Simulation summary

chalcopyrite-type LiPN2 by PBEsol, with the gap widened to HSE06's → electronic permittivity with the gap widened to HSE06's 3.8, static permittivity with the gap widened to HSE06's 8.6
ErNiAl4 (space group Cmcm), (100) surface, no spin by r2SCAN meta-GGA → surface energy 1.6 J/m²
cubic SrTiO3 (space group Pm-3m) by MPB, on r²SCAN with the gap of HSE06 → least pitch of two waveguides at 450 nm 585 nm
monoclinic CaNbO4 (space group P21/c) by HSE06 hybrid DFT → volume 13 Å³ per atom
orthorhombic SrIrO3 by r2SCAN meta-GGA → bulk modulus 190 GPa [experiment: bulk modulus 187.1 GPa]
monoclinic Ga3AsTeSe2 (space group Cm) by HSE06 with spin-orbit coupling → band gap with spin-orbit coupling in HSE06 1.42 eV, spin splitting at the valence edge in HSE06 1 meV, linear coefficient of the valence edge's spin splitting in HSE06 0.31 eV Å, share of Rashba's pattern in the valence edge's spins in HSE06 71 %, share of the valence edge's spins on one axis in HSE06 91 %, overall share of the valence edge's spins on one axis in HSE06 89 %
tetragonal Cu6TaNbTe8 (001) surface (space group P-4m2) by r²SCAN+rVV10 (remark: may be polar) → surface energy 0.6 J/m²
trigonal SbTe2 (space group P-3m1) by r²SCAN, from the Fermi surface → mean plasma frequency in r2SCAN 7.51 eV
monoclinic ZnCrF5 (space group C2/c) by r²SCAN+U → largest atomic moment 2.38 μB, magnetisation 0.00 T, lead of parallel spins over the best other order -5 meV per magnetic atom
orthorhombic Mg11Mn2O13 (space group Immm) by r²SCAN+U → largest atomic moment 4.15 μB, magnetisation 0.00 T, lead of parallel spins over the best other order -51 meV per magnetic atom
rhombohedral Sc3Te4 (space group R3m) by vdW-DF3-opt2 → volume 28 Å³ per atom
hexagonal SrGa2 (space group P6/mmm) by r2SCAN meta-GGA → net moment 0.0 μB per atom
MoF3 (space group R-3c) by r²SCAN+U → computed band gap 4.3 eV
monoclinic NaBi5Ta4O18 (space group Cm) by r2SCAN meta-GGA → energy of formation -2.3 eV per atom
hexagonal Y5Si3H (space group P63/mcm) by r2SCAN meta-GGA → volume 22 Å³ per atom
tetragonal PrZnSbO (space group P4/nmm) by Boltzmann equation in r²SCAN → share of the lattice thermal conductivity that is tunnelling between modes at 300 K by the Boltzmann equation in r2SCAN 3.00 %, ratio of the best direction's lattice thermal conductivity to the worst's at 300 K by the Boltzmann equation in r2SCAN 2.36, lattice thermal conductivity in its worst direction at 300 K by the Boltzmann equation in r2SCAN 1.88 W/(m K), mean width of the phonons, as a share of their frequency, at 300 K by the Boltzmann equation in r2SCAN 2.40 %, mean lattice thermal conductivity in r2SCAN at 300 K 3.58 W/(m K)
telluronevskite (Bi3TeSe2), temperature: 300 by Boltzmann equation in r²SCAN+rVV10 (remark: without scattering by electrons; metallic, and in good metals electrons carry most of the heat; the lattice part leaves out scattering by electrons, so may be too high) → mean lattice thermal conductivity at 300 K by the Boltzmann equation in r2SCAN 1.24 W/(m K)
orthorhombic ordered Mg0.5Cd0.5Se (space group Pna21), temperature: 300 by Boltzmann equation in r²SCAN+rVV10 → mean lattice thermal conductivity at 300 K by the Boltzmann equation in r2SCAN 4.28 W/(m K), lattice thermal conductivity in its worst direction at 300 K by the Boltzmann equation in r2SCAN 3.96 W/(m K), ratio of the best direction's lattice thermal conductivity to the worst's at 300 K by the Boltzmann equation in r2SCAN 1.21, mean width of the phonons, as a share of their frequency, in r2SCAN with dispersion forces at 300 K 1.2 %
hexagonal TbNi6Ge4 (space group P-6m2) by r2SCAN meta-GGA → shear modulus 60 GPa, Young's modulus 160 GPa
tetragonal SmCo9Si4 (space group I4/mcm) by r²SCAN+DMFT at 600 K with a fixed double counting (remark: 4f levels left out) → daylight transmittance of a metal's 10 nm film by DMFT 26 %, paramagnet's gap in DMFT's optics 0.0 eV, weight of the conductivity under 0.5 eV by DMFT, as a share of the bands' 89 %, absorption coefficient at 5000 nm by DMFT 29.3 per μm, reflectance at 5000 nm by DMFT 85 %, solar absorptance of a flat surface by DMFT 41.1 % [experiment: band gap 0 eV (metallic, no gap)]
tetragonal Mo3Si4 (space group I4/mmm) by isotropic Eliashberg theory in r²SCAN → superconducting temperature by isotropic Eliashberg theory 0.0 K
NaErTi2O6 (space group Pmn21), (010) surface by r²SCAN+rVV10 (remark: 4f levels left out) → ionization potential 7.0 eV
Ca3YTi4O12 (space group Pm), (001) surface by r²SCAN+rVV10 → surface energy 1.5 J/m²
ZrMoGe (space group Pnma) by a calculation of the electrons' pair interaction (RPA screening on LDA's bands) → screened Coulomb repulsion μ 0.20
monoclinic Zr6N5 (space group C2/m) by r2SCAN meta-GGA → resistivity at 300 K 42 μΩ cm
alpha-PbO2-type MgF2 by r2SCAN meta-GGA → energy of formation -3.8 eV per atom [experiment: MgF2 (P42/mnm): formation enthalpy -1124.2 kJ/mol (298 K)]
tetragonal Y5Ir4Si10 (space group P4/mbm) by r2SCAN meta-GGA → root-mean-square Fermi velocity 3.96 10⁵ m/s, plasma frequency along a 2.02 eV, plasma frequency along b 2.02 eV, plasma frequency along c 4.07 eV
cubic Hf2Co21B6 (space group Fm-3m) by r²SCAN+DMFT at 600 K with a fixed double counting → resistivity's change with a tenth of the assumed scattering rate 35 %, paramagnet's power factor at 600 K by DMFT 0.0 μW/(cm K²), paramagnet's electronic thermal conductivity at 600 K by DMFT 16.7 W/(m K)
zincblende BeSe by strained cells' levels (r²SCAN, without spin-orbit coupling) → holes' deformation potential 2.2 eV
orthorhombic TiSnO4 (space group Cmm2) by Boltzmann equation in the hybrid HSE06 → share of the lattice thermal conductivity that is tunnelling between modes at 300 K by the Boltzmann equation in HSE06 3.79 %, ratio of the lattice thermal conductivity in HSE06 at 300 K in the best direction to that in the worst 1.91, lattice thermal conductivity in HSE06 at 300 K in the worst direction 8.74 W/(m K), mean width of the phonons, as a share of their frequency, in HSE06 at 300 K 3.4 %, mean lattice thermal conductivity at 300 K by the Boltzmann equation in HSE06 12.96 W/(m K)
NaZn(SO4)F (space group C2/c) by r²SCAN+rVV10 → density 3.73 g/cm³, energy above competing phases -16 meV/atom, cohesive energy 4.24 eV/atom
G-La2Si2O7 (100) surface (space group P21/c) by r2SCAN meta-GGA (remark: perhaps lowered by a distortion) → surface energy 0.8 J/m²